According to PBE0@PBE, AlGa$_2$P$_3$(1 0 0) surface (Cmc2$_1$, #36) (film thickness 5.8 Å) has a calculated direct band gap of 2.937 eV.

At the PET-OMat-S (machine-learned potential) level, chalcopyrite CuInTe$_2$(1 1 0) surface (film thickness 8.9 Å) shows a surface energy of 0.3 J/m².

At the r2SCAN+D3(BJ)-ATM level, Mo$_4$GaS$_8$ (F$\bar{4}$3m, #216) shows a magnetic moment of 0.1 μB/atom.

At the SevenNet-l3i5 (machine-learned potential) level, Zr2NiZnGe2 (Immm) shows a lowest optical phonon frequency at Γ (imaginary shown as negative) of 91.51 1/cm.

According to PET-OMat-S (machine-learned potential), NbW$_2$ZrSi$_4$ (Pm, #6) has a θ$_D$ from elastic constants of 426.8 K.

According to r²SCAN, Sn substituting for Al (next to 6 Ni) in PtNi2CuAl6 (P3m1) (1 in 18) has a mean density of states in a window of roughly ±0.4 eV centred on E$_F$ of 0.199 states/eV per atom.

At the PBEsol level, ordered In$_{0.75}$Al$_{0.25}$P(11$\bar{2}$0) surface (P3m1, #156) (film thickness 10.2 Å) shows an E$_{vac}$ − E$_{CBM}$ of 3.9 eV.

According to PBE, In$_4$AsPO$_{10}$ (P1, #1) has a ΔH$_f$ of -1.6 eV/atom.

At the LDA level, ordered Ge$_{1.5}$Sn$_{0.5}$SiN$_4$ (P1, #1) shows a calculated E$_{gap}$ of 2.2 eV.

At the PBEsol level, HfZrTiN$_3$(0 1 0) surface (Imm2, #44) (film thickness 4.4 Å) shows a surface energy of 1.6 J/m².

At the r²SCAN level, the (11-20) surface of HfMoN2 (P-6m2) (7.4 Å film) shows a vacuum work function of 4.0 eV.

According to PBE+D4, rocksalt LiH has a ΔH$_f$ of -0.5 eV/atom. In experiments on LiH (Fm-3m), the formation enthalpy is -90.54 kJ/mol (powder, 298.15 K, National Bureau of Standards evaluation of thermochemical measurements).

According to MACE-MPA-0 (machine-learned potential), a neutral Pt-on-Zn antisite in PtZnGa2Al2 (R3m) (24-atom cell, from the pure elements) has an E$_f$ of -2.4 eV.

According to PET-OMat-S (machine-learned potential), TiGaSb (Fdd2, #43) (remark: without LO-TO splitting) has an ω$_{max}$(Γ) of 256 1/cm.

According to MACE-MPA-0 (machine-learned potential), the (110) surface of TiNbSi4 (F222) (6.2 Å film) has a surface energy of 2.3 J/m².

At the PBEsol level, a neutral Ta monovacancy in TaWMo (I4mm, #107) (supercell of 27 atoms) shows a mean density of states in a window of roughly ±0.4 eV centred on E$_F$ of 0.641 states/eV per atom.

According to r²SCAN, AgAuIn2N2I2 (C2) (remark: doubtful: it includes the strain energy of another functional's geometry) has a formation energy referenced to the I212121 phases of AgInNI and AuInNI of -6.968 meV per atom.

According to PBEsol, a substitutional Y impurity at the Ca site (next to 4 Pb and 8 Sn) in Ca$_2$Pb$_3$Sn$_3$ (P$\bar{4}$m2, #115) (12.5% Y substitution) (remark: doubtful) has a mean density of states in a window of roughly ±0.4 eV centred on E$_F$ of 0.437 states/eV per atom.

According to PET-OMAD-S (machine-learned potential), Ti$_2$PdZn(1 1 0) surface (P4/mmm, #123) (film thickness 6.8 Å) has a surface energy of 1.7 J/m².

At the LDA level, MoGeSi(1 1 0) surface (I4mm, #107) (film thickness 4.6 Å) shows a mean nearest-neighbour distance of 2.505 Å, a film thickness measured between the outermost atomic centers of 2.542 Å and a minimum atomic pair distance r$_{min}$ of 2.456 Å.

At the PBE level, a substitutional Se impurity at the P site in ordered NaReAs$_{0.5}$P$_{0.5}$ (P4mm, #99) (+3% biaxial strain in the (001) plane, 1/4 doping) shows a mean density of states in a window of roughly ±0.4 eV centred on E$_F$ of 0.507 states/eV per atom.

According to LDA, an ultrathin sheet of ordered Sn$_{0.5}$Ge$_{0.5}$Se (P2$_1$/m, #11) (1 monolayer) has an E$_{vac}$ − E$_{CBM}$ of 4.3 eV.

According to PBE, face-centered cubic Pd(0 0 1) surface (film thickness 13.7 Å) has a vacuum work function of 5.1 eV. In experiments on Pd (Fm-3m), the work function is 5.12 eV (given as minus the chemical potential of the bulk metal).

According to r²SCAN, BC8 C(0 0 1) surface (H-passivated thin film, t = 4.5 Å) has an ionization energy of 4.0 eV.

According to HSE06@PBE, wurtzite Si$_{0.5}$Ge$_{0.5}$(10$\bar{1}$0) surface (P6$_3$mc, #186) (H-passivated thin film, t = 16.9 Å) has an E$_{vac}$ − E$_{CBM}$ of 3.4 eV.

At the LDA level, Zr$_3$TaC$_4$ (Pm$\bar{3}$m, #221) (remark: doubtful: it includes the strain energy of another functional's geometry) shows a formation energy referenced to the Fm$\bar{3}$m phases of TaC and ZrC of -14.39 meV per atom.

At the PBE level, Mg$_3$SSe$_2$(11$\bar{2}$0) surface (P3m1, #156) (film thickness 6.2 Å) shows an ionization energy of 5.9 eV.

According to r²SCAN, the (010) surface of TaVO5 (P21/m) (7.4 Å film) has an E$_{vac}$ − E$_{CBM}$ of 5.0 eV.

According to r²SCAN, a substitutional Zr impurity at the Y site in B1 YP (25% Zr substitution) has a lattice constant a of 5.567 Å, an average distance from the dopant site to its 6 nearest neighbors of 2.784 Å and a relative change in volume per atom of -5.926 %.

At the rev-vdW-DF2 level, an ultrathin sheet of ReAg$_2$Cl$_6$ (R$\bar{3}$, #148) (2-layer) shows a mean nearest-neighbour distance of 2.414 Å, a thickness between the outermost atoms of 8.362 Å and an average interlayer distance d of 5.469 Å.

At the HSE06@PBE level, epsilon-GaSe shows a calculated E$_{gap}$ of 1.5 eV. Measurements on it find a band gap of 2.0 eV (300 K).

At the LDA level, ilmenite-type MgSnO$_3$(11$\bar{2}$0) surface (film thickness 5.3 Å) (remark: doubtful: it includes the strain energy of another functional's geometry) shows a surface energy of 1.7 J/m².